Calculated properties

At the hybrid DFT (HSE06) level, LaPdBi [#216] shows a theoretical bandgap of 0.48 eV. When it is measured, the band gap is 0.05 eV (polycrystal, thermal activation of resistivity above room temperature). According to hybrid DFT (HSE06), antifluorite sodium monosulfide [#225] has a theoretical bandgap of 3.57 eV. At the hybrid DFT (HSE06) level, YBO3 [Cmcm] shows a theoretical bandgap of 7.10 eV. At the DFT (r2SCAN) level, WOsBe [#62] shows a theoretical bandgap of 0.00 eV. According to hybrid DFT (HSE06), monoclinic lithium manganese dioxide has a theoretical bandgap of 3.75 eV. At the hybrid DFT (HSE06) level, CaLa<sub>2</sub>H<sub>8</sub> [#71] shows a theoretical bandgap of 2.02 eV. At the hybrid DFT (HSE06) level, CuAlSnSe<sub>4</sub> [#82] shows a theoretical bandgap of 1.59 eV. Experimentally, CuAlSnSe4 (tetragonal) has a band gap of 1.9 eV. At the DFT (r2SCAN) level, SrMn<sub>4</sub>O<sub>8</sub> [#12] shows a theoretical bandgap of 0.95 eV.